First-principles data

With r2SCAN meta-GGA, we obtain for TiNb<sub>15</sub>Co<sub>16</sub>Ge<sub>12</sub>Si<sub>4</sub> (#6) an atomic volume of 13.7 A^3/atom.
With RPBE, we obtain for Co2HfGe (Fm-3m) (compare: mixture) a RPBE equilibrium volume of 14.12 A^3/atom, a RPBE formation energy of -0.397 eV/atom and a maximum atomic moment m<sub>max</sub> at the RPBE level of 1.08 μ_B.
Calculations on a (0001)-oriented surface of Ti<sub>2</sub>TaGe<sub>2</sub>C<sub>2</sub> (#164) (slab: large) with r2SCAN meta-GGA yield a *CO adsorption energy ΔE from r2SCAN of -0.31 eV.
Calculations on the N<sub>O</sub> defect in ThHfSi<sub>2</sub>O<sub>8</sub> (#15) with r2SCAN, against HSE06's band edges yield an E<sub>C</sub> − E<sub>D</sub> of 5.53 eV, an energy of the defect's acceptor level (E<sub>VBM</sub> = 0) of 2.66 eV and an energy depth of the deepest N-related level of 2.66 eV.
Calculations on Ru<sub>6</sub>PdPt<sub>6</sub>Cu<sub>3</sub>Au<sub>5</sub> (#8) with r2SCAN meta-GGA yield a formation enthalpy of -0.02 eV/atom.
With r2SCAN meta-GGA, we obtain for indium(III) arsenide a formation enthalpy of -0.39 eV/atom. Experimentally, InAs (F-43m) has a formation enthalpy of -58.6 kJ/mol (298 K).
Calculations on ScTa<sub>24</sub>As<sub>16</sub>S<sub>16</sub> (#6) with r2SCAN meta-GGA yield a mass per unit volume of 9.85 g/cm^3, a formation energy with respect to competing phases of 55 meV/atom, an energy of cohesion of 5.96 eV/atom and an electronic DOS g(E<sub>F</sub>) of 0.24 per eV per atom.
Calculations on MgB<sub>3</sub>O<sub>3</sub>(OH)<sub>5</sub>·5H<sub>2</sub>O (#2) with r2SCAN+rVV10 yield a bulk modulus K of 45 GPa.
With HSE06 with spin-orbit coupling, we obtain for LiTaO<sub>2</sub> (#194) a computed E<sub>gap</sub> of 2.47 eV.
Calculations on Sr<sub>3</sub>SnSeS<sub>3</sub> (#221) with r2SCAN meta-GGA yield an atomic volume of 27.7 A^3/atom.
Calculations on the (011) surface of Nb6O (Fddd) with r2SCAN meta-GGA yield a surface energy γ of 2.57 J m⁻².
Calculations on RbY<sub>2</sub>Te<sub>3</sub> (#194) with r2SCAN+rVV10 (remark: the magnetic order is undecided) yield a largest atom-resolved magnetic moment of 0.08 μ_B, a saturation magnetisation μ_0M_s of 0.02 T, a magnitude of the spin polarisation of the Fermi-level density of states of 17 % and a ferromagnetic stabilization energy relative to the lowest competing magnetic order of 3 meV per magnetic atom.
Calculations on KBa<sub>3</sub>Sr<sub>2</sub>Mn<sub>6</sub>O<sub>18</sub> (#193) with r2SCAN meta-GGA yield a formation enthalpy of -2.45 eV/atom.
Calculations on BiMg2AlMo6O24 (Pc) with r2SCAN meta-GGA yield a formation enthalpy of -2.17 eV/atom.
With r2SCAN meta-GGA, we obtain for LuIr<sub>4</sub>B<sub>4</sub> (#13) a magnetization M of 0.00 Bohr magnetons per atom.
With r2SCAN meta-GGA, we obtain for Ti<sub>11</sub>VSi<sub>6</sub> (#162) (remark: the magnetic order is undecided) a magnetization M of 0.03 Bohr magnetons per atom.
With r2SCAN meta-GGA, we obtain for Cs11La13N2Se3S20 (P1) a mass per unit volume of 4.46 g/cm^3, a formation energy with respect to competing phases of 28 meV/atom and an energy of cohesion of 4.85 eV/atom.
Calculations on a (0001)-oriented surface of Pd<sub>2</sub>Sn<sub>3</sub> (#194) with r2SCAN meta-GGA yield a surface energy γ of 0.87 J m⁻².
With r2SCAN meta-GGA, we obtain for Li6SrMg4Si2Te2Se2 (R-3m) an atomic volume of 22.4 A^3/atom.
Calculations on the (21-30) surface of MnAuS2 (P63/mmc) with r2SCAN meta-GGA yield an electron work function of 5.31 eV.
With r2SCAN meta-GGA, we obtain for the V<sub>Co</sub><sup>0</sup> defect in Co<sub>3</sub>Ni<sub>4</sub> (#139) (cobalt chemical potential at its upper limit) a formation energy E<sub>f</sub> of 1.55 eV.
With r2SCAN meta-GGA, we obtain for Ca<sub>5</sub>Pd<sub>2</sub>Au (#140) an atomic volume of 26.6 A^3/atom.
With LDA against the same mixture relaxed again, we obtain for Ti<sub>6</sub>Pt<sub>7</sub>Ge<sub>3</sub>As<sub>4</sub> (#146) (compare: mixture) a formation energy with respect to competing phases (LDA) of 87 meV/atom.
With HSE06 hybrid DFT, we obtain for LaBiAl<sub>2</sub>O<sub>6</sub> (#146) a computed E<sub>gap</sub> of 4.59 eV.
Calculations on HgMo2Te4 (P-3m1) with HSE06 hybrid DFT yield a computed E<sub>gap</sub> of 1.11 eV.
Calculations on Pd7Se (Fm-3m) with HSE06 hybrid DFT yield an atomic volume of 15.2 A^3/atom.
With HSE06 hybrid DFT, we obtain for InBr (Fm-3m) a computed E<sub>gap</sub> of 1.95 eV. In experiments on InBr (Cmcm), the band gap is 2.13 eV (an indirect exciton gap, at 2 K, by wavelength-modulated absorption, on a single crystal).
With r2SCAN+rVV10, we obtain for La<sub>4</sub>Ge<sub>3</sub> (#220) a mass per unit volume of 6.29 g/cm^3, a formation energy with respect to competing phases of -47 meV/atom, an energy of cohesion of 5.14 eV/atom and an electronic DOS g(E<sub>F</sub>) of 0.03 per eV per atom.
With RPA, on RPBE's structures, we obtain for a (010)-oriented surface of Ni<sub>3</sub>Sb (#63) (sites: 1) an adsorption energy ΔE<sub>ads</sub> of F at the random-phase approximation (RPA) level of 0.32 eV.
Calculations on a (103)-oriented surface of ordered Mg<sub>0.25</sub>Zn<sub>0.75</sub>Se (#121) with r2SCAN meta-GGA yield a surface energy γ of 0.57 J m⁻².
Calculations on a (100)-oriented surface of TiTaC<sub>2</sub> (#141) with r2SCAN meta-GGA yield an electron work function of 3.62 eV.
With r2SCAN+rVV10, we obtain for CsTi<sub>12</sub>B<sub>6</sub>O<sub>6</sub>N<sub>6</sub> (#189) a formation enthalpy of -2.10 eV/atom.